First-principles data

According to DFT-LDA, rhombohedral ordered MgTe$_{0.25}$Se$_{0.75}$ [No. 160] (-1% isotropic strain within the (0001) plane) has a calculated band gap of 1.2 eV.
At the GFN1-xTB (tight binding) level, CuPt-ordered InP$_{0.5}$As$_{0.5}$ (uniaxial strain ε = -0.5% along [0001]) (remark: without LO-TO splitting) shows a top zone-centre optical mode of 327 cm^-1.
At the DFT (PBE) level, cubic silver(I) metaphosphate (AgPO$_3$) [No. 227] (remark: doubtful: the gap is so narrow that the bands may be inverted) shows an average electron effective mass of 0.29 m_0.
In the lab, Al0.5In0.5N (alloy, wurtzite, P63mc) shows an optical gap of 2.56 eV (film, sputtered on sapphire, degenerate n-type 10^20-10^21 cm-3, Burstein-Moss shifted). At the GW (G0W0 from PBEsol) level, trigonal ordered Al$_{0.5}$In$_{0.5}$N [No. 156] shows a calculated minimum vertical band gap of 1.780 eV.
Measurements on RuAs2 (Pnnm) find a = 5.41, b = 6.17 Å (on the paper's own axes). Measurements on unstrained RuAs2 (loellingite, Pnnm) find a density of 8.364 g/cm³ (298 K). According to DFT (PBEsol), marcasite-type RuAs2 [Pnnm] (+1% uniaxial strain along [010]) has a lattice parameter a of 5.413 Å, a unit cell dimension b of 6.232 Å, a length of lattice vector c of 2.966 Å, a density of 8.329 g/cm³, an average distance from each atom to its closest neighbor of 2.449 Å and a shortest Ru–neighbor distance in the first coordination shell of 2.449 Å.
At the PET-OMat-S (machine-learned potential) level, C14 ScRu$_2$ (+2.25% (10-10) biaxial strain, out-of-plane dimension fixed) shows an E(ε) − E(0) of 19.20 meV per atom and a mean in-plane stress σ$_∥$ (positive = tensile) of 7.860 GPa.
At the MACE-MPA-0 (machine-learned potential) level, TaMn4Al8 [I4/mmm] (remark: without LO-TO splitting) shows a top zone-centre optical mode of 353 cm^-1.
At the revPBE+D3(BJ) level, orthorhombic ZnSnPAs [No. 25] (uniaxial strain ε = +1% along [010]) shows an E(ε) − E(0) of 0.696 meV per atom and a uniaxial stress (+ tensile, − compressive) of 0.965 GPa.